Computed values

MgSeO4 (Pmn21) was studied in HSE06 hybrid DFT, where its calculated smallest valence-to-conduction band gap at the same k-point equals 5.659 eV and its hole effective mass m_h* harmonically averaged over directions equals 2.313 m0.

BeCu₂SnTe₄ (I4̄2m, tetragonal) was studied in HSE06 hybrid DFT (remark: doubtful), where its calculated smallest valence-to-conduction band gap at the same k-point equals 0.486 eV.

Within HSE06 hybrid DFT, Ca4TiN4 (P-1) is found to have a calculated smallest valence-to-conduction band gap at the same k-point of 2.643 eV.

Ge4RuP4 (P1) (+3% biaxial strain in the (001) plane, other dimensions held) was studied in DFT (PBEsol), where its calculated smallest valence-to-conduction band gap at the same k-point equals 0.858 eV.

CsK3Au2Sb2 (Pm) (on the lattice of CsK3Au2As2) was studied in DFT-LDA, where its calculated smallest valence-to-conduction band gap at the same k-point equals 0.885 eV.

Within HSE06+D3, gold(III) bromide (P1̄, triclinic) (P = 4.5 GPa) is found to have a calculated smallest valence-to-conduction band gap at the same k-point of 1.580 eV.

BN (P-6m2) (-3% uniaxial strain along [1-100]) was studied in rev-vdW-DF2, where its calculated smallest valence-to-conduction band gap at the same k-point equals 4.447 eV. As measured, BN (hexagonal (h-BN), P63/mmc) has a smallest direct gap of 6.4 eV (film, 300 K, photocurrent spectroscopy).

Within GLLB-SC, Na2Te (P4/nmm) is found to have a calculated smallest valence-to-conduction band gap at the same k-point of 3.904 eV.